Q: What does SevenNet-0 (machine-learned potential) give for TiMo₂SnTe₈ (space group #12)?
A: The average volume per atom is 31.1 Å3/atom.

Experiment gives K2GeF6 (P-3m1) a volume of 14.13 Å³/atom (diffraction).
Task: estimate the DFT-PBEsol result for K2GeF6 (space group P-3m1).
Answer: average volume per atom 14.3 Å3/atom

Task: estimate the PET-OMAD-S (machine-learned potential) result for CdPbSb₂ (space group #115) (at 2 GPa).
Answer: average volume per atom 34.0 Å3/atom

Task: estimate the DFT-PBE result for CdMn₅Te₆ (space group #12).
Answer: average volume per atom 23.9 Å3/atom

Experimentally, Na2Se (Fm-3m) has a volume of 26.31 Å³/atom (diffraction).
Task: estimate the PET-OMAD-S (machine-learned potential) result for antifluorite Na₂Se (space group #225).
Answer: average volume per atom 26.0 Å3/atom

Task: estimate the rVV10 result for Cu₂Bi₂PNCl₂ (space group #160) (at 1.5 GPa).
Answer: average volume per atom 20.2 Å3/atom

Q: What does PET-OMat-S (machine-learned potential) give for CoPd (space group #187)?
A: The average volume per atom is 13.4 Å3/atom.

Task: estimate the DFT-PBEsol result for Pt₃PdGe₂Si₂ (space group #6).
Answer: average volume per atom 15.4 Å3/atom

Q: What does GFN1-xTB (tight binding) give for SiSn (space group #119)?
A: The average volume per atom is 18.9 Å3/atom.

Task: estimate the DFT-PBEsol result for HfSiC2 (space group P3m1).
Answer: average volume per atom 13.0 Å3/atom

Task: estimate the DFT (LDA) result for GaAl2Sb3 (space group P3m1).
Answer: average volume per atom 28.2 Å3/atom

Q: What does DFT-PBE give for Ba₃SnTi₂O₉ (space group #123) (at 4 GPa)?
A: The average volume per atom is 13.2 Å3/atom.